Simulation summary

crystal & symmetry & functional & minimum optical phonon frequency at q = 0 (r2SCAN, imaginary given as negative) [1/cm] & ω_max(Γ) (r2SCAN, no LO-TO splitting) [1/cm] & lowest cell-doubling phonon frequency (r2SCAN, negative if imaginary) [1/cm] & largest imaginary phonon frequency (r2SCAN, given as negative, 0 if none) [1/cm] & upper limit of the r2SCAN phonon spectrum [1/cm] & first moment of the normalized r2SCAN phonon density of states [1/cm] & experiment \\
\hline
rock salt BaO & No. 225 & r2SCAN, harmonic & 103 & 103 & 60 & 0 & 404 & 159 & highest zone-centre phonon = 146 cm⁻¹ (infrared TO mode) \\